Simulation summary

MACE-MPA-0 (machine-learned potential) gives Ge3P4 (space group P31c) (remark: without LO-TO splitting) a highest optical phonon frequency at Γ of 359 cm^-1.
PET-OMAD-S (machine-learned potential) predicts that SrCaAsI (space group Pmm2) (remark: without LO-TO splitting) has a highest optical phonon frequency at Γ of 242 cm^-1.
rigid-ion Morse (force field) predicts that Al2O3 (space group R3m) (-2% (0001) biaxial strain) (remark: without LO-TO splitting) has a highest optical phonon frequency at Γ of 896 cm^-1. In the lab, unstrained Al2O3 (corundum, R-3c) shows a highest zone-centre phonon of 751 cm⁻¹ (ceramic, Raman backscattering).
LDA gives Ag3NbS4 (space group P-43m) (remark: without LO-TO splitting) a highest optical phonon frequency at Γ of 390 cm^-1.
GFN1-xTB (tight binding) predicts that Pb4CdSeTe4 (space group R3m) (remark: without LO-TO splitting) has a highest optical phonon frequency at Γ of 168 cm^-1.
PET-OMat-S (machine-learned potential) predicts that TaAg (space group Cmmm) (fixed WAg cell) (remark: without LO-TO splitting) has a highest optical phonon frequency at Γ of 179 cm^-1.
GFN1-xTB (tight binding) predicts that CSi9 (space group I-4m2) (remark: without LO-TO splitting) has a highest optical phonon frequency at Γ of 485 cm^-1.
PET-OMAD-S (machine-learned potential) predicts that CdSrHg2 (space group Fm-3m) (remark: without LO-TO splitting) has a highest optical phonon frequency at Γ of 127 cm^-1.
LDA gives an ultrathin sheet of PbO (in-plane strain: +1%, biaxial) (remark: without LO-TO splitting) a highest optical phonon frequency at Γ of 488 cm^-1.
PET-OMat-S (machine-learned potential) gives an ultrathin sheet of CoCl2 (remark: without LO-TO splitting) a highest optical phonon frequency at Γ of 247 cm^-1.
PBE predicts that a sheet of CdSe (remark: without LO-TO splitting) has a highest optical phonon frequency at Γ of 201 cm^-1.
PBE gives fluorite-type AuAl2 (uniaxial [001] strain of -1.6%) (remark: without LO-TO splitting) a highest optical phonon frequency at Γ of 265 cm^-1.